First-principles data

Crystal  Space group  Case  Theory  Remark  Result  expt.
MgSiO3  C2/m  -  GGA-PBEsol  -  average distance between Mg and its 6 nearest neighbours 2.110 Å  -
monoclinic NaMgBO₃  #15  Si incorporated on the B sublattice, 1 in 6  GGA-PBE  doubtful  substitution energy 1.95 eV  -
tetragonal TiNiCu(110)  #107  8.9 Å film  GGA-PBEsol  doubtful: it includes the strain energy of another functional's geometry  surface formation energy 1.98 J/m²  -
PtSn4-type IrSn₄(001)  -  6.3 Å film  r2SCAN+SOC  doubtful  DOS near E_F (about ±0.2 eV) 0.824 states/eV per atom  -
rhombohedral SrHfSbBi  #160  -  optB88-vdW  -  DOS near E_F (about ±0.2 eV) 0.226 states/eV per atom; average band velocity magnitude at E_F 6.084 10⁵ m/s  -
h-MgO  P63/mmc  (0001) surface, 12.7 Å film  HSE06  -  electron affinity χ 1.86 eV  MgO (rocksalt, Fm-3m): electron affinity 0.85 eV (300 K)
cubic AlN(110)  #216  13.9 Å film  LDA  -  electron affinity χ 3.12 eV  AlN (wurtzite, P63mc): electron affinity 1.9 eV (298 K)
Na₂CuInP₂  -  (001) thin film, about 7 Å thick, with Hg for the outermost Na  LDA  -  E_vac − E_F 5.29 eV  -
Ga7As3Sb4  P1  -  r²SCAN  -  a-axis lattice constant 4.204 Å; b 9.352 Å; c 10.28 Å  -
Pt2GeSi  Pmc21  (010) surface, 12.0 Å film  rev-vdW-DF2  -  computed E_gap 0.00 eV  -
tetragonal BaAl₄(100)  #139  9.0 Å film  GGA-PBEsol  -  surface formation energy 0.91 J/m²  -
trigonal In₂GaSbAs₂(112̄0)  #156  4.3 Å film  GGA-PBEsol  -  average nearest-neighbor distance 2.544 Å; slab thickness d between the centres of the outermost atoms 3.168 Å; shortest interatomic distance 2.404 Å  -
Ga2AlPAs2  P3m1  (11-20) surface, 5.9 Å film  GGA-PBE  doubtful: it includes the strain energy of another functional's geometry  surface formation energy 0.69 J/m²  -
GaSe  -  neutral vacant Se site in a sheet, 36-atom cell  r²SCAN  -  electron affinity χ 4.63 eV  -
trigonal Si₂CGe  #156  neutral C antisite on the Si site (3-fold site), 36-atom cell  LDA  -  DOS near E_F (about ±0.4 eV) 0.227 states/eV per atom  -
orthorhombic ordered Zn₀.₂₅Cd₀.₇₅  #71  -  MACE-MPA-0 (machine-learned potential)  doubtful: the cell and its end members may not have kept one structure  alloy formation energy referenced to the P63/mmc phases of zinc and cadmium 33.02 meV atom⁻¹  -
rhombohedral YBiTe₃  #160  2D sheet, 2 layers  LDA  -  computed direct band gap 0.151 eV  -
GaAl2P3  P3m1  (11-20) surface, 3.9 Å film  GGA-PBEsol  -  average nearest-neighbor distance 2.288 Å; slab thickness d between the centres of the outermost atoms 2.336 Å; shortest interatomic distance 2.280 Å  -
Al  -  (110) thin film, about 10 Å thick, with Cu for the outermost Al  r²SCAN  -  E_vac − E_F 4.27 eV  -
rhombohedral ordered GaTe₀.₅Se₀.₅  #160  -  r2SCAN+D3(BJ)  -  formation energy per atom -0.52 eV atom⁻¹  -
orthorhombic BeCdSeS  #25  neutral Cu interstitial, 32-atom cell, from the pure elements  GGA-PBEsol  -  formation enthalpy 2.65 eV  -
hexagonal NbSe₂  #194  2D sheet, 1 layer  rev-vdW-DF2  -  DOS near E_F (about ±0.2 eV) 0.893 states/eV per atom  -
orthorhombic NiCu₃(110)  #47  4.1 Å film  GGA-PBEsol  doubtful: it includes the strain energy of another functional's geometry  surface formation energy 2.23 J/m²  -
GaNbS2Se2  Pm  sheet, 2 layers  HSE06  doubtful  E_vac − E_F 5.55 eV  -
rhombohedral ZrRuN₂(112̄0)  #166  8.2 Å film  GGA-PBEsol  -  average nearest-neighbor distance 2.113 Å; slab thickness d between the centres of the outermost atoms 6.500 Å; shortest interatomic distance 2.069 Å  -
Fe3Ge  Pm-3m  (111) surface, 6.3 Å film  LDA  -  net magnetic moment μ 1.75 μB per atom  -
rhombohedral Zr₂Ti₂C₃N  #160  Nb incorporated on the Ti sublattice (next to 6 C), 12.5% Nb  revTPSS  -  DOS near E_F (about ±0.4 eV) 0.237 states/eV per atom  -
trigonal ordered Zn₀.₅Cd₀.₅Se  #156  As incorporated on the Se sublattice (next to 4 Zn), 6.25% As  r²SCAN  -  computed max. energy gap near E_F 1.054 eV; computed ε(lowest unoccupied) − ε(highest occupied) 0.000 eV  undoped Zn0.5Cd0.5Se (alloy, F-43m): band gap 2.1 eV (experimental value quoted from Adachi's 2009 compilation)
rock salt PbSe(110)  #225  14.9 Å film  LDA  -  surface formation energy 0.55 J/m²  -
trigonal MgPb₂SSe₂  #164  neutral H interstitial, 24-atom cell, from the pure elements  GGA-PBE  doubtful  formation enthalpy 1.59 eV  -
TiGeO4  Cmmm  (100) surface, 6.4 Å film  GGA-PBEsol  -  ionisation energy 7.81 eV  -
orthorhombic PbGeSSe  #31  -  GGA-PBE  -  volume 26.0 Å^3/atom  -